When tetragonal GeMn4 [No. 87] is calculated with r2SCAN, by a search for non-collinear orders, the total magnetic moment allowing for noncollinear order is 0.00 μB per formula unit.

When hexagonal B6CrW2 [No. 191] is calculated with r²SCAN, the calculated density is 10.54 g/cc, the cohesive energy per atom is 6.47 eV atom⁻¹ and the total DOS at the Fermi energy is 0.35 per eV per atom.

We ran DD-r2SCANH with spin-orbit coupling on β-Ag2HgI4 and found that its calculated band gap is 2.4 eV. In the lab, Ag2HgI4 (I-4) shows a band gap of 2.45 eV (nanostructure, diffuse reflectance).

When tetragonal AuFeI4 [No. 82] is calculated with r²SCAN, the current spin polarization along the optimal direction is 0.0 %, the maximum altermagnetic spin splitting is 0.00 eV and the average AM spin splitting is 0.000 eV.

When monoclinic O4ReRu [No. 12] is calculated with r²SCAN, the largest site-resolved magnetic moment is 0.54 Bohr magnetons, the μ_0M_s is 0.14 T, the absolute value of the spin polarization at E_F is 56 % and the FM stabilisation energy against the most favourable competing order is 4.5 meV per magnetic atom.

When cubic NSm4 [No. 221] is calculated with the Hubbard-I limit (on PBEsol, with multiplets scaled to measurement), the 4f electron-addition energy relative to the Fermi level is 1.00 eV and the Hubbard-I lanthanide valency is 3.

We ran GGA-PBE on tetragonal Al2CsI7 [No. 109] and found that its calculated density is 1.09 g/cc, its energy above the lowest-energy combination of other phases is 27 meV/atom and its cohesive energy per atom is 2.55 eV atom⁻¹.

We ran r2SCAN+U on monoclinic F6KLi2Mn [No. 10] (remark: the magnetic order is undecided) and found that its net magnetic moment μ is 0.4 Bohr magnetons per atom.

When tetragonal Cu2S4TlV [No. 82] is calculated with HSE, the calculated min. direct gap is 1.95 eV.

When cubic S3Sb2 [No. 220] is calculated with r²SCAN, the volume per atom is 31 Å³/atom. Experimentally, S3Sb2 (Pnma) has a volume of 24.16 Å³/atom (diffraction).

When CdI2-type GeI2 is calculated with r2SCAN+rVV10, the calculated density is 5.09 g/cc, the energy above the lowest-energy combination of other phases is -42 meV/atom and the cohesive energy per atom is 2.63 eV atom⁻¹. Measurements on it find a cohesive energy of 2.31 eV per atom (heats of formation).

When hexagonal BeGaPa [No. 194] is calculated with r²SCAN, the calculated density is 9.51 g/cc, the energy above the lowest-energy combination of other phases is 23 meV/atom, the cohesive energy per atom is 4.57 eV atom⁻¹ and the total DOS at the Fermi energy is 0.51 per eV per atom.

We ran r²SCAN on orthorhombic I3MnRb [No. 74] and found that its formation enthalpy is -1.2 eV atom⁻¹.

We ran r²SCAN on tetragonal CuO4Sr2Zn [No. 123] and found that its calculated density is 5.68 g/cc, its energy above the lowest-energy combination of other phases is 97 meV/atom and its cohesive energy per atom is 4.59 eV atom⁻¹.

We ran r²SCAN on rhombohedral Cu4InLiTi2 [No. 166] and found that its formation enthalpy is -0.1 eV atom⁻¹.

When trigonal Co2HNaO4 [No. 164] is calculated with HSE, the calculated min. direct gap is 4.19 eV.

We ran r2SCAN+rVV10 on MgGaSbTe [Pmm2] (remark: the crystal is unstable) and found that its ΔE_rxn for Te(s) release is 1.36 eV per Te atom.

We ran r²SCAN on tetragonal F6K2PdZn [No. 123] and found that its calculated min. direct gap is 1.97 eV.

When Ni4Be2Al3 [I4/mmm] is calculated with r²SCAN, the net magnetic moment μ is 0.0 Bohr magnetons per atom.

We ran r²SCAN on Na2ZrBr6 [P21/c] and found that its formation enthalpy is -1.7 eV atom⁻¹.

When MgCo6Ge6 [P6/mmm] is calculated with GGA-PBE, the net magnetic moment μ is 0.0 Bohr magnetons per atom.

We ran r²SCAN on orthorhombic Au2Ga2Sr [No. 59] and found that its calculated density is 9.51 g/cc, its energy above the lowest-energy combination of other phases is 30 meV/atom, its cohesive energy per atom is 3.47 eV atom⁻¹ and its total DOS at the Fermi energy is 0.39 per eV per atom.

When orthorhombic AgCsHgSe2 [No. 67] is calculated with r2SCAN+rVV10, the net magnetic moment μ is 0.0 Bohr magnetons per atom.

When EuSeO3 [Pmn21] is calculated with r²SCAN, the formation enthalpy is -1.9 eV atom⁻¹.

We ran r²SCAN on monoclinic Be2F7Sc [No. 12] and found that its calculated density is 1.95 g/cc and its cohesive energy per atom is 5.54 eV atom⁻¹.

We ran DFT-LDA on orthorhombic Ge3LaY [No. 20] (compare: mixture) and found that its volume in the local-density approximation is 22.87 Å³/atom and its energy of formation ΔE_f (DFT-LDA) is -0.801 eV atom⁻¹.

When tetragonal CaFe2O4Sr [No. 139] (start: r²SCAN) is calculated with G0W0 from r2SCAN, the E_g (G0W0/r2SCAN) is 1.07 eV, the G0W0/r2SCAN lowest spin-allowed direct bandgap is 1.31 eV, the splitting between majority- and minority-spin conduction band minima in r²SCAN-based G0W0 is 0.00 eV and the energy separation between the spin-up and spin-down valence band maxima in single-shot GW starting from r2SCAN is 0.00 eV.

When orthorhombic KO3V [No. 57] is calculated with GGA-PBE, the volume per atom is 17 Å³/atom. As measured, it has a volume of 15.87 Å³/atom (diffraction).

We ran r²SCAN on hexagonal Be3Sc2Ti [No. 194] and found that its net magnetic moment μ is 0.0 Bohr magnetons per atom.

We ran r²SCAN on hexagonal B2Ba2Ir3 [No. 194] (spin-unpolarized) and found that its formation enthalpy is -0.4 eV atom⁻¹.

We ran HSE on monoclinic B3F3Ga4O9 [No. 3] and found that its calculated band gap is 6.1 eV.

We ran r2SCAN+U on monoclinic F6Fe2Ni [No. 12] and found that its largest site-resolved magnetic moment is 3.51 Bohr magnetons, its μ_0M_s is 0.00 T and its FM stabilisation energy against the most favourable competing order is -13.1 meV per magnetic atom.